Q: What does r2SCAN+D3(BJ) give for cadmium tin oxide (CdSn$_{3}$O$_{4}$) (I4mm)?
A: The conduction-band effective mass is 0.69 mₑ.

Q: What does SCAN give for iron nitride (Fe$_{2}$N) (P$\bar{3}$m1)?
A: The DOS near E$_{F}$ (about ±0.2 eV) is 0.691 states/eV per atom, the mean Fermi velocity ⟨v$_{F}$⟩ is 3.486 10⁵ m/s, the electron spin polarization in an energy window around E$_{F}$ is -18.86 % and the largest single-site spin moment (m$_{max}$) is 2.334 Bohr magnetons.
When Fe2N (Pbcn) is measured, the ordered moment is 0.06 μB (for Fe, average moment per Fe).